Computed values

Compound; Symmetry; System; Method; Remark; Result; experiment
As6 Ga7 N1; R3m; lattice fixed to that of In7NAs6; SOGGA; -; average DOS within approximately ±0.4 eV of the Fermi level 0.124 states/eV per atom; -
Al6 Ga3 Hf2 Zr1; Fmmm; under biaxial strain of +1.6% in the (001) plane; r2SCAN+SOC; -; "average DOS within approximately ±0.4 eV of the Fermi level 0.286 states/eV per atom; energy difference ΔE with respect to the unstrained lattice 7.871 meV atom⁻¹; mean in-plane stress σ_∥ (positive = tensile) 4.413 GPa"; -
Nb2Se; P4/nmm; -; r2SCAN+SOC; -; average DOS within approximately ±0.4 eV of the Fermi level 0.539 states/eV per atom; -
O3 Ti1 Zr5; P31m; -; EV93; -; average DOS within approximately ±0.4 eV of the Fermi level 0.377 states/eV per atom; -
IrO2; P42/mnm; -; SCAN+rVV10; -; average DOS within approximately ±0.4 eV of the Fermi level 0.457 states/eV per atom; -
Mo1 S4 Zr1; Pmmn; +1.2% axial strain in the [100] direction; OFR2; -; average DOS within approximately ±0.4 eV of the Fermi level 0.583 states/eV per atom; -
ordered Ir2PdIn0.5Ga2.5; I4/mmm; -; HSE06; -; "average DOS within approximately ±0.4 eV of the Fermi level 0.200 states/eV per atom; formation energy referenced to the P4/mmm phases of Ir2PdGa3 and Ir2PdIn3 32.33 meV atom⁻¹"; -
ordered TaMoS3.5Se0.5; P3m1; -; rVV10; -; "average DOS within approximately ±0.4 eV of the Fermi level 0.526 states/eV per atom; arithmetic mean of the Voigt and Reuss shear moduli 33.31 GPa; Hill-averaged Young's modulus 81.85 GPa; C11 161.0 GPa; C12 24.06 GPa; C13 20.60 GPa"; -
Ag1 Ca1 Cu1 Si2; F222; -; HISS+SOC; -; average DOS within approximately ±0.4 eV of the Fermi level 0.243 states/eV per atom; -
Ag2 Au1 O6 Pd3; P2/m; -; HISS; -; average DOS within approximately ±0.4 eV of the Fermi level 0.228 states/eV per atom; -
Nb3 S8 Sn1; P-3m1; -; r2SCAN+rVV10; -; average DOS within approximately ±0.4 eV of the Fermi level 0.449 states/eV per atom; -
Cu3 Mg2 Pt1 Zn6; Imm2; -; HSEsol; -; average DOS within approximately ±0.4 eV of the Fermi level 0.289 states/eV per atom; -
Cu1 Ni1 P2; P-3m1; -; mBEEF; -; average DOS within approximately ±0.4 eV of the Fermi level 0.292 states/eV per atom; -
Pd6 Ta1 W1; Cmmm; -; HSE06; -; "average DOS within approximately ±0.4 eV of the Fermi level 0.360 states/eV per atom; arithmetic mean of the Voigt and Reuss shear moduli 97.77 GPa; Hill-averaged Young's modulus 258.7 GPa; highest phonon frequency at q = 0 for the cell used in the calculation 243.9 cm⁻¹; formation energy referenced to the I4/mmm phases of TaPd3 and WPd3 -7.701 meV atom⁻¹; Voigt-Reuss-Hill Poisson ratio ν_VRH 0.323"; -
Ba1 Cd1 Pt1; Cmcm; -; r2SCAN; -; "average DOS within approximately ±0.4 eV of the Fermi level 0.432 states/eV per atom; highest phonon frequency at q = 0 for the cell used in the calculation 144.2 cm⁻¹"; -
Ba1 In1 Si3; Fmm2; -; WC; -; average DOS within approximately ±0.4 eV of the Fermi level 0.347 states/eV per atom; -
Al1 N2 Ti1; P4/mmm; -; SCAN; -; average DOS within approximately ±0.4 eV of the Fermi level 0.265 states/eV per atom; -
B1 Hf2 Ni2 Rh3 Ti1; Amm2; -; LDA (VWN); -; average DOS within approximately ±0.4 eV of the Fermi level 0.487 states/eV per atom; -
ordered Hf0.5Zr0.5Ge; Pm; -; LDA; -; average DOS within approximately ±0.4 eV of the Fermi level 0.380 states/eV per atom; -
Ba3 Cu6 Mg1 Zn2; C2/m; -; PBEsol; doubtful; average DOS within approximately ±0.4 eV of the Fermi level 0.515 states/eV per atom; -
Cd1 Ir1 Sr2; Cm; -; HSE06; -; average DOS within approximately ±0.4 eV of the Fermi level 0.532 states/eV per atom; -
Ge1 Pb3 Ti8; Imm2; -; vdW-DF3-opt2; -; average DOS within approximately ±0.4 eV of the Fermi level 1.048 states/eV per atom; -
Pt3RhCu2Al6; I4mm; -; HSE06; -; average DOS within approximately ±0.4 eV of the Fermi level 0.272 states/eV per atom; -
Y2MnFe3Al4C2; Fmmm; -; AM05; -; average DOS within approximately ±0.4 eV of the Fermi level 0.641 states/eV per atom; -
BaMn2Ge2; I4/mmm; -; PBEsol+SOC; -; "average DOS within approximately ±0.4 eV of the Fermi level 0.653 states/eV per atom; largest local magnetic moment (spin contribution) 2.280 Bohr magnetons; highest atom-resolved orbital moment m_L in absolute value 0.028 Bohr magnetons"; ordered moment 3.66 μB (for Mn, 2 K, neutron powder diffraction)
Mo2 N3 Zr1; P4/mmm; -; vdW-DF3-opt1; -; average DOS within approximately ±0.4 eV of the Fermi level 0.651 states/eV per atom; -
Rh9 Ta2 Zr1; P-3m1; +1% axial strain in the [11-20] direction; r2SCAN; -; "average DOS within approximately ±0.4 eV of the Fermi level 0.638 states/eV per atom; energy difference ΔE with respect to the unstrained lattice 1.775 meV atom⁻¹; applied uniaxial stress (σ > 0 for tension) 3.817 GPa"; -
Ga1 S2 Sb1; P2/c; -; optB88-vdW; -; average DOS within approximately ±0.4 eV of the Fermi level 0.135 states/eV per atom; -
Mo1 Pd2 Zn1; I4/mmm; -; HSE06; -; average DOS within approximately ±0.4 eV of the Fermi level 0.647 states/eV per atom; -
Ag3 Bi1 Cd2 O6; C2/m; under biaxial strain of -2% in the (010) plane; mBEEF; -; "average DOS within approximately ±0.4 eV of the Fermi level 0.192 states/eV per atom; energy difference ΔE with respect to the unstrained lattice 8.593 meV atom⁻¹; mean in-plane stress σ_∥ (positive = tensile) -4.134 GPa"; -
Ag1 Ba1 Cd2 Zn1; Fmm2; -; PBEsol; -; average DOS within approximately ±0.4 eV of the Fermi level 0.602 states/eV per atom; -
Fe1 Pb1; Cmmm; -; AM05; -; "average DOS within approximately ±0.4 eV of the Fermi level 0.845 states/eV per atom; degree of spin polarisation around E_F -36.60 %; largest local magnetic moment (spin contribution) 2.455 Bohr magnetons"; -